Calculations on Ba2 O6 Ta1 Tl1 (Fm-3m) (under uniaxial strain of +0.8% in the [001] direction) with PET-OMat-S (machine-learned potential) yield a min. optical phonon freq. at Γ (imag. as negative) of -96.20 cm⁻¹.
With LDA+U, we obtain for Cu3 Se3 Te1 V1 (R3m) (remark: without LO-TO splitting) a highest optical phonon frequency at Γ of 356 cm⁻¹.
Calculations on I5 In1 K2 (C2) with mBEEF yield a hole conductivity effective mass (directional harmonic mean) of 1.988 mₑ.
With SCAN+rVV10, we obtain for NbP2 (C2/m) (+0.5% biaxial strain in the (001) plane) a strain energy per atom of 0.471 meV per atom and a mean in-plane stress (negative in compression) of 1.646 GPa.
Calculations on Nb2VRh (P4/mmm) (+4.5% biaxial strain in the (001) plane) with SG4 yield a N(E) within ~0.2 eV of E_F of 0.970 states/eV per atom, a mean Fermi velocity ⟨v_F⟩ of 3.044 10⁵ m/s, a strain energy per atom of 56.42 meV per atom and a mean in-plane stress (negative in compression) of 12.47 GPa.
With r2SCAN, we obtain for Sc2Ir (I4/mmm) (remark: without LO-TO splitting) a highest optical phonon frequency at Γ of 276 cm⁻¹.
Calculations on Pt1 Re1 Ti2 (P4/mmm) with HISS yield a N(E) within ~0.2 eV of E_F of 0.379 states/eV per atom and a mean Fermi velocity ⟨v_F⟩ of 4.651 10⁵ m/s.
In experiments on SrSnO3 (Pnma), the volume is 13.13 Å³/atom (diffraction). Calculations on SrSnO3 (Cmcm) with CHGNet 0.3.0+D3(BJ) (machine-learned potential) yield an average volume per atom of 13.4 Å^3/atom.
Calculations on Li1 Ni1 Sc1 Si1 (F-43m) ((001) biaxial strain, ε = -1.2%) with PET-OMat-S (machine-learned potential) yield a strain energy per atom of 2.651 meV per atom and a mean in-plane stress (negative in compression) of -2.719 GPa.
With PBEsol, we obtain for ordered Ba0.5Ca0.5NiSi (P4mm) an average volume per atom of 22.0 Å^3/atom.
Calculations on Ag1 Ga1 S1 Te1 (I212121) with r2SCAN-L (remark: doubtful) yield a hole conductivity effective mass (directional harmonic mean) of 0.633 mₑ.
Calculations on Ge1 P1 Pd2 Sr1 (I4mm) with AM05 yield an enthalpy of formation of -0.81 eV/atom.
When CdPo (F-43m) is measured, the volume is 37.01 Å³/atom (diffraction). Calculations on cadmium polonide (CdPo) (F-43m) with HSE06 yield an average volume per atom of 38.6 Å^3/atom.
As measured, PtAl2 (Fm-3m) has a volume of 17.20 Å³/atom (diffraction). Calculations on fluorite-type platinum dialuminide (Fm-3m) with SCAN yield an average volume per atom of 16.8 Å^3/atom.
With HSE06, we obtain for barium hexafluoroiridate(IV) (BaIrF6) (R-3m) ((11-20) biaxial strain, ε = +1.5%) a largest local spin magnetic moment μ_spin of 0.794 Bohr magnetons.
With r2SCAN, we obtain for Y3Bi5O4 (C2) an average volume per atom of 24.7 Å^3/atom.